{"formula": "TaPt5", "sg": "Cmmm", "case": "at p = 2 GPa", "xc": "r2SCAN+SOC", "average volume per atom [Å^3/atom]": 15.4}
{"formula": "GaAsSiTe", "sg": "P3m1", "xc": "HSE06+D3(BJ)", "average volume per atom [Å^3/atom]": 24.6}
{"formula": "SC16 GaAs", "case": "uniaxially strained by +2% along [001]", "xc": "DFT (r2SCAN)", "average volume per atom [Å^3/atom]": 21.3, "observed": "unstrained GaAs (F-43m): volume = 22.59 Å³/atom (diffraction)"}
{"formula": "SrCaNI", "sg": "P-3m1", "case": "-0.5% (0001) biaxial strain", "xc": "MACE-MPA-0+D3(BJ) (machine-learned potential)", "average volume per atom [Å^3/atom]": 24.0}
{"formula": "V6SnSb", "sg": "Pm-3", "xc": "hybrid DFT (HSE06)", "average volume per atom [Å^3/atom]": 14.6}
{"formula": "HfS", "sg": "P63/mmc", "xc": "rSCAN", "average volume per atom [Å^3/atom]": 16.9}
{"formula": "Cs2K2OAt2", "sg": "I4/mmm", "xc": "DFT (LDA)", "average volume per atom [Å^3/atom]": 38.2}
{"formula": "AuCu5Al2", "sg": "I4/mmm", "xc": "r2SCAN+SOC", "average volume per atom [Å^3/atom]": 12.9}
{"formula": "PdAu3", "sg": "Fmmm", "xc": "DFT-PBEsol", "average volume per atom [Å^3/atom]": 16.3}
{"formula": "RhZr", "sg": "Pm-3m", "xc": "MS2", "average volume per atom [Å^3/atom]": 17.5, "observed": "volume = 17.89 Å³/atom (diffraction)"}
{"formula": "MoAg8", "sg": "I4/mmm", "xc": "DFT (r2SCAN)", "average volume per atom [Å^3/atom]": 17.6}
{"formula": "MgZn3O4", "sg": "P-43m", "xc": "HISS", "average volume per atom [Å^3/atom]": 11.7}